DFT (PBEsol) gives a (0001) thin film of Ca4Pt2Pd (≈8-Å-thick layer with the outermost Ca substituted by Sr, indices in the ordered crystal's lattice basis) a mean distance to the nearest neighbour of 2.974 Å, a height between the outermost atoms of 6.449 Å and a distance from a replaced site to the nearest atom of the rest of the film of 3.101 Å. r2SCAN meta-GGA predicts that rhombohedral Sr2BiSbO6 (R3) has a shear modulus (Hill average) of 40.70 GPa, a Young's modulus (Hill average) of 108.1 GPa, an elastic constant C11 of 184.5 GPa, an elastic constant C12 of 120.8 GPa, an elastic constant C13 of 62.80 GPa and an elastic constant C33 of 126.0 GPa. HSE06 hybrid DFT predicts that rhombohedral Zn8SSe7 (R3m) has a computed widest gap near the Fermi level of 2.354 eV and a computed gap between filled and empty levels of 2.354 eV. MACE-MPA-0+D3(BJ) (machine-learned potential) gives triclinic Y4AlGa3O12 (P-1) a bulk modulus of 191 GPa. HSE06 hybrid DFT predicts that a neutral Ti vacancy (site 4 of 4) in Ti3Se5 (P-1) (32-atom cell, Ti-rich) (remark: doubtful: it includes the strain energy of another functional's geometry) has a formation energy of 3.36 eV. PET-OMat-S (machine-learned potential) predicts that monoclinic ZnCdHgS3 (Cc) has a transverse speed of sound in a polycrystal of 1.959 km/s and an elastic Debye temperature of 226.2 K. PET-OMat-S (machine-learned potential) gives a neutral indium vacancy defect (site 5 of 6) in monoclinic In6NPAs4 (Pm) (24-atom simulation cell, with respect to the elemental phases) a formation energy of 2.15 eV. r2SCAN meta-GGA gives C15 TiCo2 (Fd-3m) a density of states within about 0.4 eV of the Fermi level of 1.300 states/eV per atom. DFT (PBEsol) predicts that tetragonal ZrFeNiSi2 (I-4m2) has an elastic constant C33 of 329.6 GPa, an elastic constant C44 of 115.5 GPa, a Poisson's ratio (Hill average) of 0.263, a longitudinal speed of sound in a polycrystal of 7.209 km/s, a transverse speed of sound in a polycrystal of 4.085 km/s and an elastic Debye temperature of 570.5 K. HSE06 hybrid DFT predicts that a neutral selenium vacancy defect (site 5 of 5) in monoclinic SnGe5SSe5 (Pm) (24 atoms/cell) has a computed widest gap near the Fermi level of 0.741 eV and a computed gap between filled and empty levels of 0.741 eV. r2SCAN meta-GGA gives a carbon substitutional on phosphorus (4-fold site) in tetragonal Y2Ir4CuP3 (P-4m2) (1 out of 12) a density of states within about 0.4 eV of the Fermi level of 0.290 states/eV per atom. PET-OMAD-S (machine-learned potential) predicts that Sn2PbP2Se6 (P-3) has an elastic Debye temperature of 160.2 K. DFT-LDA gives the hexagonal ZrFeSb (11-20) surface (P6_3mc) (thickness t = 10.8 Å) (remark: doubtful) a work function of 4.35 eV. optB86b-vdW gives a neutral Pd-on-Mg antisite (14-fold site) in Mg3Pd4Al (I4/mmm) (32-atom cell) a density of states within about 0.4 eV of the Fermi level of 0.380 states/eV per atom. DFT-LDA predicts that Cu substituting for Ag in Mg4Pt2Ag (R-3m) (1 in 4) has a density of states within about 0.4 eV of the Fermi level of 0.341 states/eV per atom. r2SCAN meta-GGA gives Ba8CuGa2 (C2/m) a formation energy of -0.15 eV per atom. HSE06 hybrid DFT predicts that the orthorhombic UWC2 (0 0 1) surface (Pnma) (thickness t = 11.0 Å) has a density of states within about 0.2 eV of the Fermi level of 0.392 states/eV per atom. HSE06 hybrid DFT predicts that MoOBr4 (P1) has a computed band gap of 1.17 eV. r2SCAN meta-GGA predicts that monoclinic Ca2AgZn5 (P2_1/m) has a lattice constant a of 4.341 Å, a lattice constant b of 9.044 Å and a lattice constant c of 8.385 Å. DFT-LDA predicts that hexagonal SrMgZn (P-6m2) (remark: doubtful: it includes the strain energy of another functional's geometry) has a formation energy of -0.08 eV per atom. Experimentally, undoped Ag3PS4 (Pmn21) has an optical gap of 2.43 eV (at room temperature, by diffuse reflectance). r2SCAN meta-GGA predicts that a selenium substitutional on silver (site 1 of 2) in orthorhombic Ag3PS4 (Pmn2_1) (1 out of 12) has a computed widest gap near the Fermi level of 1.481 eV and a computed gap between filled and empty levels of 0.249 eV. SevenNet-0 (machine-learned potential) gives monoclinic Sc2Zr2SeS5 (Pm) a bulk modulus of 34 GPa. r2SCAN meta-GGA gives tetragonal Pd6CuAs (I4/mmm) a formation energy of -0.19 eV per atom. DFT-LDA gives the triclinic CsS3 (0 1 0) surface (P-1) (thickness t = 9.1 Å) an electron affinity of 2.61 eV.